First-principles data

CHGNet 0.3.0 (machine-learned potential) run on MoLiP2O8 [No. 14], under uniaxial strain of -1.5% in the [100] direction finished: volume = 12.6 Å³ per atom
PBEsol run on Cu2FeWSb2 [No. 99], under uniaxial strain of +1.5% in the [110] direction finished: lattice constant a = 3.642 Å, lattice constant c = 7.234 Å, density = 10.56 g/cm³, mean distance to the nearest neighbour = 2.563 Å, shortest distance from Cu to its first shell of neighbours = 2.494 Å, longest distance from Cu to its first shell of neighbours = 2.610 Å
PET-MAD-S 1.6+D3(BJ) (machine-learned potential) run on Ga8As7P [No. 156], biaxially strained by -2.4% in the (0001) plane (remark: without LO-TO splitting) finished: top optical phonon = 372 cm⁻¹
PBEsol run on TaVSe5 [I4mm], at 0.5 GPa finished: density of states within about 0.2 eV of the Fermi level = 0.661 states/eV per atom
PBEsol run on VTiN2 [No. 166] finished: energy of formation = -1.58 eV per atom
PET-OMat-S (machine-learned potential) run on Al3Sc5N8 [No. 6], biaxially strained by -1.6% in the (001) plane finished: volume = 10.1 Å³ per atom
PBE run on ZnO, under uniaxial strain of -0.5% in the [11-20] direction finished: volume = 12.3 Å³ per atom [experiment: unstrained ZnO (P63mc): volume = 11.90 Å³/atom (293 K, diffraction)]
GW (G0W0 from PBEsol) run on ZrGeO4 [No. 65] finished: computed smallest direct gap = 2.898 eV
LDA run on VLaLiAs2 [No. 47] finished: energy of formation = -0.69 eV per atom
r2SCAN run on VHfO4 [No. 26], uniaxial ε_[001] = +1%, ε⊥ = 0 finished: density of states within about 0.4 eV of the Fermi level = 0.140 states/eV per atom, spin polarisation near the Fermi level = 98.28 %, largest spin moment on one atom = 1.060 μB
MACE-MPA-0 (machine-learned potential) run on MgIn2SbP [P63mc] (remark: without LO-TO splitting) finished: top optical phonon = 206 cm⁻¹
SevenNet-l3i5 (machine-learned potential) run on Hf2TaBa3O9 [No. 123] finished: energy of formation = -3.21 eV per atom
LDA run on Ga3N2As [Imm2], +4.5% shear strain between [100] and [010] finished: density of states within about 0.2 eV of the Fermi level = 0.045 states/eV per atom, energy relative to the unstrained cell = 4.215 meV/atom, shear stress = 2.118 GPa
LDA run on AlGaCO [No. 156] (remark: doubtful: the average over energy may be far from the value at the Fermi level itself, and can even change the other way) finished: density of states within about 0.2 eV of the Fermi level = 0.130 states/eV per atom
PBE run on rutile SnO2 [No. 136], biaxially strained by +1.5% in the (001) plane (remark: without LO-TO splitting) finished: top optical phonon = 680 cm⁻¹ [experiment: unstrained SnO2 (rutile, P42/mnm): highest zone-centre phonon = 776 cm⁻¹ (B2g Raman)]
revPBE run on Al2Mo [No. 139] (remark: without LO-TO splitting) finished: top optical phonon = 303 cm⁻¹
PET-MAD-S 1.6 (machine-learned potential) run on Cd4MgS5 [No. 82] (remark: without LO-TO splitting) finished: top optical phonon = 340 cm⁻¹
PBE+U run on Ti2HfSr3O9 [No. 123] finished: computed band gap = 2.19 eV
r2SCAN run on Ni2Ru3CoSi3 [No. 119] finished: volume = 13.7 Å³ per atom
PBE run on VNbN2 [No. 156] finished: density of states within about 0.2 eV of the Fermi level = 0.555 states/eV per atom, mean Fermi velocity = 2.633 10⁵ m/s, Drude plasma energy (mean over directions) = 3.129 eV, Drude plasma energy (in the basal plane) = 3.111 eV, Drude plasma energy (along c) = 3.165 eV, resistivity times mean free path, ρλ (mean over directions) = 15.49 10⁻¹⁶ Ω m²
PBEsol+D3(BJ)-ATM run on TiZrO4 [No. 119] finished: volume = 12.6 Å³ per atom
MEAM (force field) run on Ni5Fe2Mn [No. 21] finished: shear modulus (Hill average) = 73.13 GPa, Young's modulus (Hill average) = 192.5 GPa, Poisson's ratio (Hill average) = 0.316, longitudinal speed of sound in a polycrystal = 5.701 km/s, transverse speed of sound in a polycrystal = 2.956 km/s, elastic Debye temperature = 437.6 K
PBE+U run on CoFe2Ag3O6 [No. 12] finished: net moment = 0.00 μB per atom
SevenNet-0 (machine-learned potential) run on ZrMnO3 [No. 161] finished: bulk modulus = 142 GPa
PBE+D3(BJ) run on PtSeTe [No. 156] finished: density of states at the Fermi level = 0.356 states/eV per atom
RPBE run on CuO [P42/mmc] finished: density of states within about 0.2 eV of the Fermi level = 0.560 states/eV per atom, mean Fermi velocity = 2.941 10⁵ m/s, shear modulus (Hill average) = 21.22 GPa, Young's modulus (Hill average) = 60.38 GPa, elastic constant C11 = 187.4 GPa, elastic constant C12 = 66.10 GPa [experiment: CuO (C2/c): shear modulus = 47 GPa (polycrystal, measured elastic data extrapolated to full density), Young's modulus = 125 GPa (polycrystal, measured elastic data extrapolated to full density)]
BLYP run on CoZnO2 [Cm], -3% biaxial strain in the (001) plane finished: volume = 12.2 Å³ per atom
Stillinger-Weber (force field) run on HgCd3Te4 [No. 215], +2% equibiaxial strain in (001), other strain components zero finished: energy relative to the unstrained cell = 7.751 meV/atom, mean in-plane stress, positive in tension = 1.766 GPa
PBEsol run on In3Li [No. 221] finished: computed band gap = 0.00 eV
PBE0@PBE run on MgGa2GeN4 [I-4], +3% biaxial strain in the (110) plane finished: computed smallest direct gap = 3.293 eV
LDA run on Sn2Nb3Ta3 [No. 25], uniaxial ε_[100] = +2%, ε⊥ = 0 finished: density of states within about 0.2 eV of the Fermi level = 1.262 states/eV per atom
PBEsol run on CaZrSi2 [Amm2], +1% biaxial strain in the (001) plane finished: longest distance from Zr to its first shell of neighbours = 3.020 Å, strain normal to the (001) plane = -0.495 %